Computed values

| formula | symmetry | case | theory | remark | result | measured |
|---|---|---|---|---|---|---|
| ZnTiTeO<sub>6</sub> | P-31c, no. 163 | at T = 600 K | r2SCAN | - | lattice thermal conductivity 1.9 W m⁻¹ K⁻¹; lattice thermal conductivity κ<sub>pure</sub> of isotopically pure material 1.9 W m⁻¹ K⁻¹; phonon thermal conductivity for a grain size of 100 nm 1.7 W m⁻¹ K⁻¹; phonon thermal diffusivity 0.54 mm²/s; isochoric heat capacity per unit volume 3.41 MJ/(m³ K); anharmonic linewidth/frequency (heat-capacity-weighted, %) 6.6 | - |
| Hg2P3Cl | C2/c | at 600 K | r2SCAN | - | phononic part of the thermal conductivity for heat flow along the crystallographic a axis 0.81 W m⁻¹ K⁻¹; LTC along the b-axis 0.67 W m⁻¹ K⁻¹; lattice thermal conductivity κ<sub>l</sub> in the c direction 0.76 W m⁻¹ K⁻¹ | - |
| MnTeSe4 | C2/m | at 300 K | r2SCAN+rVV10 | metallic, and in good metals electrons carry most of the heat; the lattice part leaves out scattering by electrons, so may be too high | lattice thermal conductivity 5.2 W m⁻¹ K⁻¹; lattice thermal conductivity κ<sub>pure</sub> of isotopically pure material 5.3 W m⁻¹ K⁻¹; phonon thermal conductivity for a grain size of 100 nm 3.7 W m⁻¹ K⁻¹; phonon thermal diffusivity 3.2 mm²/s; isochoric heat capacity per unit volume 1.64 MJ/(m³ K); anharmonic linewidth/frequency (heat-capacity-weighted, %) 1.6 | - |
| LaMnSbO | P4/nmm, no. 129 | at T = 600 K | r2SCAN | - | phononic part of the thermal conductivity for heat flow along the crystallographic a axis 3.6 W m⁻¹ K⁻¹; LTC along the b-axis 3.6 W m⁻¹ K⁻¹; lattice thermal conductivity κ<sub>l</sub> in the c direction 1.7 W m⁻¹ K⁻¹ | - |
| BaTa<sub>2</sub>O<sub>6</sub> | P-31m, no. 162 | at T = 600 K | r2SCAN | - | lattice thermal conductivity 1.7 W m⁻¹ K⁻¹; lattice thermal conductivity κ<sub>pure</sub> of isotopically pure material 1.7 W m⁻¹ K⁻¹; phonon thermal conductivity for a grain size of 100 nm 1.6 W m⁻¹ K⁻¹; phonon thermal diffusivity 0.70 mm²/s; isochoric heat capacity per unit volume 2.45 MJ/(m³ K); anharmonic linewidth/frequency (heat-capacity-weighted, %) 6.7 | - |
| PdPt<sub>4</sub>S<sub>8</sub> | R-3m, no. 166 | at T = 300 K | r2SCAN | metallic, and in good metals electrons carry most of the heat; the lattice part leaves out scattering by electrons, so may be too high | lattice thermal conductivity 2.5 W m⁻¹ K⁻¹; lattice thermal conductivity κ<sub>pure</sub> of isotopically pure material 2.5 W m⁻¹ K⁻¹; phonon thermal conductivity for a grain size of 100 nm 2.0 W m⁻¹ K⁻¹; phonon thermal diffusivity 1.3 mm²/s; isochoric heat capacity per unit volume 1.89 MJ/(m³ K); anharmonic linewidth/frequency (heat-capacity-weighted, %) 3.4 | - |
| BaSrCu<sub>2</sub>O<sub>4</sub> | Amm2, no. 38 | at T = 600 K | r2SCAN | - | phononic part of the thermal conductivity for heat flow along the crystallographic a axis 2.6 W m⁻¹ K⁻¹; LTC along the b-axis 1.3 W m⁻¹ K⁻¹; lattice thermal conductivity κ<sub>l</sub> in the c direction 1.7 W m⁻¹ K⁻¹ | - |
| Pt<sub>2</sub>AlCrO<sub>8</sub> | Immm, no. 71 | at T = 600 K | r2SCAN | metallic, and in good metals electrons carry most of the heat; the lattice part leaves out scattering by electrons, so may be too high | phononic part of the thermal conductivity for heat flow along the crystallographic a axis 30 W m⁻¹ K⁻¹; LTC along the b-axis 17 W m⁻¹ K⁻¹; lattice thermal conductivity κ<sub>l</sub> in the c direction 12 W m⁻¹ K⁻¹ | - |
| As1 Cs1 Eu1 S3 | P2<sub>1</sub>/c | at 300 K | r2SCAN+rVV10 | - | phononic part of the thermal conductivity for heat flow along the crystallographic a axis 0.38 W m⁻¹ K⁻¹; LTC along the b-axis 0.42 W m⁻¹ K⁻¹; lattice thermal conductivity κ<sub>l</sub> in the c direction 0.39 W m⁻¹ K⁻¹ | - |
| SrFe<sub>2</sub>O<sub>4</sub> | P2<sub>1</sub>/m, no. 11 | at T = 600 K | r2SCAN+U | - | phononic part of the thermal conductivity for heat flow along the crystallographic a axis 4.2 W m⁻¹ K⁻¹; LTC along the b-axis 3.9 W m⁻¹ K⁻¹; lattice thermal conductivity κ<sub>l</sub> in the c direction 2.9 W m⁻¹ K⁻¹ | - |
| In<sub>4</sub>Se<sub>3</sub> | Pnnm, no. 58 | at T = 300 K | r2SCAN+rVV10 | - | phononic part of the thermal conductivity for heat flow along the crystallographic a axis 0.66 W m⁻¹ K⁻¹; LTC along the b-axis 0.56 W m⁻¹ K⁻¹; lattice thermal conductivity κ<sub>l</sub> in the c direction 1.2 W m⁻¹ K⁻¹ | thermal conductivity 0.84 W/(m K) (polycrystal, 323 K, less the electrons' part, laser flash) |
| MnInCr<sub>4</sub>Se<sub>8</sub> | F-43m, no. 216 | at T = 300 K | r2SCAN | metallic, and in good metals electrons carry most of the heat; the lattice part leaves out scattering by electrons, so may be too high | lattice thermal conductivity 6.6 W m⁻¹ K⁻¹; lattice thermal conductivity κ<sub>pure</sub> of isotopically pure material 6.7 W m⁻¹ K⁻¹; phonon thermal conductivity for a grain size of 100 nm 3.5 W m⁻¹ K⁻¹; phonon thermal diffusivity 3.8 mm²/s; isochoric heat capacity per unit volume 1.74 MJ/(m³ K); anharmonic linewidth/frequency (heat-capacity-weighted, %) 0.77 | - |
| Mg<sub>4</sub>CdS<sub>5</sub> | P3m1, no. 156 | at T = 300 K | r2SCAN | - | lattice thermal conductivity 13 W m⁻¹ K⁻¹; lattice thermal conductivity κ<sub>pure</sub> of isotopically pure material 14 W m⁻¹ K⁻¹; phonon thermal conductivity for a grain size of 100 nm 8.3 W m⁻¹ K⁻¹; phonon thermal diffusivity 8.2 mm²/s; isochoric heat capacity per unit volume 1.58 MJ/(m³ K); anharmonic linewidth/frequency (heat-capacity-weighted, %) 0.86 | - |
| NaCa<sub>3</sub>RuO<sub>6</sub> | R-3c, no. 167 | at T = 600 K | r2SCAN | - | lattice thermal conductivity 2.6 W m⁻¹ K⁻¹; lattice thermal conductivity κ<sub>pure</sub> of isotopically pure material 2.6 W m⁻¹ K⁻¹; phonon thermal conductivity for a grain size of 100 nm 2.3 W m⁻¹ K⁻¹; phonon thermal diffusivity 0.82 mm²/s; isochoric heat capacity per unit volume 3.15 MJ/(m³ K); anharmonic linewidth/frequency (heat-capacity-weighted, %) 4.7 | - |
| Ba3Fe2WO9 | P63mc | at 600 K | r2SCAN+U | - | phononic part of the thermal conductivity for heat flow along the crystallographic a axis 1.7 W m⁻¹ K⁻¹; LTC along the b-axis 1.7 W m⁻¹ K⁻¹; lattice thermal conductivity κ<sub>l</sub> in the c direction 1.7 W m⁻¹ K⁻¹ | - |
| Ca5FeO6 | C2/m | at 300 K | r2SCAN+U | - | phononic part of the thermal conductivity for heat flow along the crystallographic a axis 7.0 W m⁻¹ K⁻¹; LTC along the b-axis 6.0 W m⁻¹ K⁻¹; lattice thermal conductivity κ<sub>l</sub> in the c direction 6.7 W m⁻¹ K⁻¹ | - |
| γ-TeO<sub>2</sub> | - | at T = 600 K | r2SCAN | - | lattice thermal conductivity 1.4 W m⁻¹ K⁻¹; lattice thermal conductivity κ<sub>pure</sub> of isotopically pure material 1.4 W m⁻¹ K⁻¹; phonon thermal conductivity for a grain size of 100 nm 1.2 W m⁻¹ K⁻¹; phonon thermal diffusivity 0.59 mm²/s; isochoric heat capacity per unit volume 2.43 MJ/(m³ K); anharmonic linewidth/frequency (heat-capacity-weighted, %) 6.7 | - |
| Er<sub>2</sub>Cu(SO<sub>4</sub>)<sub>2</sub>(TeO<sub>3</sub>)<sub>2</sub> | P-1, no. 2 | at T = 600 K | r2SCAN | - | phononic part of the thermal conductivity for heat flow along the crystallographic a axis 1.5 W m⁻¹ K⁻¹; LTC along the b-axis 1.1 W m⁻¹ K⁻¹; lattice thermal conductivity κ<sub>l</sub> in the c direction 1.1 W m⁻¹ K⁻¹ | - |
| LaCoTeO6 | P312 | at 600 K | r2SCAN+U | - | lattice thermal conductivity 4.7 W m⁻¹ K⁻¹; lattice thermal conductivity κ<sub>pure</sub> of isotopically pure material 4.7 W m⁻¹ K⁻¹; phonon thermal conductivity for a grain size of 100 nm 3.8 W m⁻¹ K⁻¹; phonon thermal diffusivity 1.6 mm²/s; isochoric heat capacity per unit volume 2.92 MJ/(m³ K); anharmonic linewidth/frequency (heat-capacity-weighted, %) 1.9 | - |
| SrGa<sub>2</sub>O<sub>4</sub> | P2<sub>1</sub>/c, no. 14 | at T = 600 K | r2SCAN | - | lattice thermal conductivity 1.1 W m⁻¹ K⁻¹; lattice thermal conductivity κ<sub>pure</sub> of isotopically pure material 1.1 W m⁻¹ K⁻¹; phonon thermal conductivity for a grain size of 100 nm 1.1 W m⁻¹ K⁻¹; phonon thermal diffusivity 0.40 mm²/s; isochoric heat capacity per unit volume 2.72 MJ/(m³ K); anharmonic linewidth/frequency (heat-capacity-weighted, %) 6.7 | - |
| LaRhO<sub>3</sub> | Pnma, no. 62 | at T = 600 K | r2SCAN | - | lattice thermal conductivity 3.1 W m⁻¹ K⁻¹; lattice thermal conductivity κ<sub>pure</sub> of isotopically pure material 3.1 W m⁻¹ K⁻¹; phonon thermal conductivity for a grain size of 100 nm 2.6 W m⁻¹ K⁻¹; phonon thermal diffusivity 0.98 mm²/s; isochoric heat capacity per unit volume 3.11 MJ/(m³ K); anharmonic linewidth/frequency (heat-capacity-weighted, %) 4.9 | - |
| α-NaFeO2 | R-3m | at 600 K | r2SCAN+U | - | phononic part of the thermal conductivity for heat flow along the crystallographic a axis 6.2 W m⁻¹ K⁻¹; LTC along the b-axis 6.2 W m⁻¹ K⁻¹; lattice thermal conductivity κ<sub>l</sub> in the c direction 3.5 W m⁻¹ K⁻¹ | - |
| HoTaO4 | P2/c | at 300 K | r2SCAN | - | lattice thermal conductivity 6.8 W m⁻¹ K⁻¹; lattice thermal conductivity κ<sub>pure</sub> of isotopically pure material 6.8 W m⁻¹ K⁻¹; phonon thermal conductivity for a grain size of 100 nm 4.7 W m⁻¹ K⁻¹; phonon thermal diffusivity 2.6 mm²/s; isochoric heat capacity per unit volume 2.60 MJ/(m³ K); anharmonic linewidth/frequency (heat-capacity-weighted, %) 1.9 | HoTaO4 (C2/c): thermal conductivity 3.7 W/(m K) (corrected for a porosity of 5.5%, at 25 °C, by laser flash, on a polycrystal) |
| BaCo<sub>3</sub>(P<sub>2</sub>O<sub>7</sub>)<sub>2</sub> | P2<sub>1</sub>/c, no. 14 | at T = 600 K | r2SCAN+U | - | phononic part of the thermal conductivity for heat flow along the crystallographic a axis 1.7 W m⁻¹ K⁻¹; LTC along the b-axis 1.3 W m⁻¹ K⁻¹; lattice thermal conductivity κ<sub>l</sub> in the c direction 1.6 W m⁻¹ K⁻¹ | - |